Computed values

r2SCAN gives tetragonal ScZr$_{2}$In [I4/mmm] a largest atomic moment of 0.26 μB, a magnetisation of 0.00 T, a size of the spin polarisation at Fermi level of 0.00 % and a lead of parallel spins over the best other order of -14 meV per magnetic atom.
r2SCAN predicts that trigonal TiMnFe$_{4}$ [P3m1] has a largest atomic moment of 3.37 μB, a magnetisation of 1.80 T, a size of the spin polarisation at Fermi level of 55 % and a lead of parallel spins over the best other order of 74 meV per magnetic atom.
r2SCAN gives rhombohedral La$_{2}$Rh [R$\bar{3}$m] (remark: the magnetic order is undecided) a largest atomic moment of 0.04 μB, a magnetisation of 0.05 T and a size of the spin polarisation at Fermi level of 2 %.
r2SCAN predicts that tetragonal Sr$_{2}$Cr$_{3}$As$_{2}$O$_{2}$ [I4/mmm] has a largest atomic moment of 3.13 μB, a magnetisation of 0.00 T, a size of the spin polarisation at Fermi level of 0.00 % and a lead of parallel spins over the best other order of -205 meV per magnetic atom. Experiment gives it an ordered moment of 2.19 μB (for Cr, 4 K, neutron powder diffraction).
r2SCAN predicts that cubic Ca$_{6}$In$_{2}$O [Fm$\bar{3}$m] (remark: the magnetic order is undecided) has a largest atomic moment of 0.16 μB, a magnetisation of 0.08 T and a size of the spin polarisation at Fermi level of 53 %.
r2SCAN gives TaFeSi [Pnma] a largest atomic moment of 2.17 μB, a magnetisation of 0.00 T, a size of the spin polarisation at Fermi level of 0.00 % and a lead of parallel spins over the best other order of -81 meV per magnetic atom.
r2SCAN gives Mn5Ni8Sn3 [Pm-3m] a largest atomic moment of 3.96 μB, a magnetisation of 1.26 T, a size of the spin polarisation at Fermi level of 43 % and a lead of parallel spins over the best other order of 40 meV per magnetic atom.
r2SCAN+rVV10 gives MgNi2O3 [Immm] a largest atomic moment of 1.59 μB, a magnetisation of 0.00 T and a lead of parallel spins over the best other order of -124 meV per magnetic atom.
r2SCAN predicts that rhombohedral Sc$_{4}$C$_{2}$S [R$\bar{3}$m] (remark: the magnetic order is undecided) has a largest atomic moment of 0.04 μB, a magnetisation of 0.04 T and a size of the spin polarisation at Fermi level of 40 %.
r2SCAN predicts that tetragonal Ta$_{4}$Co$_{4}$Si$_{7}$ [I4/mmm] (remark: the magnetic order is undecided) has a largest atomic moment of 0.19 μB, a magnetisation of 0.00 T, a size of the spin polarisation at Fermi level of 0.00 % and a lead of parallel spins over the best other order of -2 meV per magnetic atom.
r2SCAN gives tetragonal Fe$_{4}$Pt [I4/m] a largest atomic moment of 2.96 μB, a magnetisation of 2.20 T, a size of the spin polarisation at Fermi level of 54 % and a lead of parallel spins over the best other order of 128 meV per magnetic atom.
r2SCAN predicts that hexagonal ZnSc$_{3}$N$_{2}$ [P6$_{3}$/mmc] has a largest atomic moment of 0.03 μB, a magnetisation of 0.02 T and a size of the spin polarisation at Fermi level of 27 %.